- niobium(IV) sulfide (R-3m): HSE06+D3(BJ) (remark: without LO-TO splitting) ω_max(Γ) 433 cm-1 [experimental value: NbS2 (3-layer polytype, R3m): highest zone-centre phonon 450 cm⁻¹ (Raman spectroscopy)]
- Nb3MoCN2 (Immm): MACE-MPA-0 (machine-learned potential) (remark: without LO-TO splitting) ω_max(Γ) 571 cm-1
- dhcp palladium: HSE12s (remark: without LO-TO splitting) ω_max(Γ) 223 cm-1
- NbCo3Si4 (R3): r²SCAN (remark: without LO-TO splitting) ω_max(Γ) 438 cm-1
- ordered Cs1.5Rb0.5S (P-4m2), at p = 1.5 GPa: PBEsol (remark: without LO-TO splitting) ω_max(Γ) 195 cm-1
- CdHgZn2S4 (R3m): PBEsol (remark: without LO-TO splitting) ω_max(Γ) 333 cm-1
- ordered HgSe0.25Te0.75 (R3m): r²SCAN (remark: without LO-TO splitting) ω_max(Γ) 158 cm-1
- AlCdPt2In2 (P-4m2): PBEsol (remark: without LO-TO splitting) ω_max(Γ) 231 cm-1
- Pd7Li (Fm-3m), at the lattice parameters of Pd7Ni: r²SCAN (remark: without LO-TO splitting) ω_max(Γ) 325 cm-1
- C2INO (P-1), at the lattice parameters of C2BrNO: LDA (remark: without LO-TO splitting) ω_max(Γ) 2240 cm-1
- L12 MnPd3: HSE06 (remark: without LO-TO splitting) ω_max(Γ) 215 cm-1
- Y3FeNi2 (P4/mmm): HSE06 (remark: without LO-TO splitting) ω_max(Γ) 207 cm-1
- MgCd4S2Se3 (Imm2), -3% biaxial strain in the (001) plane: PBEsol (remark: without LO-TO splitting) ω_max(Γ) 345 cm-1
- GaAl2B2As5 (R3m): r²SCAN (remark: without LO-TO splitting) ω_max(Γ) 663 cm-1
- Al6P5As (C222): PET-MAD-S 1.6 (machine-learned potential) (remark: without LO-TO splitting) ω_max(Γ) 450 cm-1
- CuAuIn4 (P4/mmm): PET-OMat-S (machine-learned potential) (remark: without LO-TO splitting) ω_max(Γ) 150 cm-1
- GaIn2BAs4 (P3m1): HSE06 (remark: without LO-TO splitting) ω_max(Γ) 621 cm-1
- ZrGeTe (P4/nmm): MACE-MPA-0 (machine-learned potential) (remark: without LO-TO splitting) ω_max(Γ) 203 cm-1
- Ag3Pt4Zn (I4/mmm): PBEsol (remark: without LO-TO splitting) ω_max(Γ) 209 cm-1
- ordered Cd0.6Zn0.4Se0.4Te0.6 (Imm2), (010) plane strained biaxially by +1%: PBEsol (remark: without LO-TO splitting) ω_max(Γ) 194 cm-1
- PbRu2O6 (P-31m): r²SCAN (remark: without LO-TO splitting) ω_max(Γ) 626 cm-1
- ScNb2Ru3 (P4/mmm): PET-OMat-S (machine-learned potential) (remark: without LO-TO splitting) ω_max(Γ) 279 cm-1
- CdB2TiO6 (R-3): HSE06 (remark: without LO-TO splitting) ω_max(Γ) 1242 cm-1
- TaNbFe (Imma): HSE06 (remark: without LO-TO splitting) ω_max(Γ) 353 cm-1
- cadmium silicon diphosphide chalcopyrite, (100) plane strained biaxially by +2%: r²SCAN (remark: without LO-TO splitting) ω_max(Γ) 465 cm-1
- ordered Sn0.25Ge0.75Se0.25Te0.75 (Pm), -1.5% equibiaxial strain in (001), other strain components zero: rVV10 (remark: without LO-TO splitting) ω_max(Γ) 193 cm-1
- ordered ZnS0.375Se0.125Te0.5 (P3m1): PBEsol (remark: without LO-TO splitting) ω_max(Γ) 323 cm-1
- SiH3I (Cmc21), at p = 4 GPa: LDA (remark: doubtful: it relaxed to a cell whose proportions differ from the given one's by over 8%; without LO-TO splitting) ω_max(Γ) 2198 cm-1
- delafossite CuInO2 (R-3m), -1.5% uniaxial strain along [11-20]: r²SCAN (remark: without LO-TO splitting) ω_max(Γ) 673 cm-1 [experimental value: unstrained CuInO2 (3-layer polytype, R-3m): highest zone-centre phonon 678 cm⁻¹ (powder, Raman)]
- YNi2GeAs (I4mm), at the lattice parameters of YNi2GeP: r²SCAN (remark: without LO-TO splitting) ω_max(Γ) 294 cm-1
- TiNbRu2 (P4/mmm), +1.2% shear strain between [100] and [001]: PBEsol (remark: without LO-TO splitting) ω_max(Γ) 258 cm-1
- RbMg4SbBi2 (P4/mmm): LDA (remark: without LO-TO splitting) ω_max(Γ) 268 cm-1